Calculated properties

Al₂Nb₃Hf₃C₄ in P3̄m1, +0.75% uniaxial strain along [0001] by revPBE -> electronic density of states near the Fermi level (within about 0.4 eV) 0.314 states/eV per atom
zirconium diselenide, 2D form by WC -> calculated Eg 0.45 eV
Zn₃SSeTe in P3m1, -1% biaxial strain in the (0001) plane by Stillinger-Weber (force field) -> strain energy 2.931 meV/atom, mean in-plane stress σ∥ (positive = tensile) -1.987 GPa
chalcopyrite magnesium silicon nitride in I4̄2d, +1.5% biaxial strain in the (001) plane by PBE -> static relative permittivity 9.5; vs measured: unstrained MgSiN2 (Pna21): static permittivity 9.5 (powder)
Nb₃Hf₂N₅ in R3̄m by PET-MAD-S 1.6 (machine-learned potential) -> elastic constant C44 159.6 GPa, Poisson's ratio (Hill) 0.301, polycrystalline longitudinal sound velocity 5.962 km s⁻¹, vt (polycrystal) 3.183 km s⁻¹, Debye temperature (elastic) 473.1 K
Sn₃Ge₃Si₂ in P3m1 by r²SCAN+rVV10+SOC (remark: doubtful) -> electronic density of states near the Fermi level (within about 0.2 eV) 0.025 states/eV per atom
zinc-blende cadmium telluride, -3% biaxial strain in the (001) plane by PW91 -> strain energy 7.854 meV/atom, mean in-plane stress σ∥ (positive = tensile) -1.151 GPa
ZrHfBa₂O₆ in P4/mmm, -1.6% biaxial strain in the (110) plane by PET-MAD-S 1.6 (machine-learned potential) -> volume per atom 14.4 A^3/atom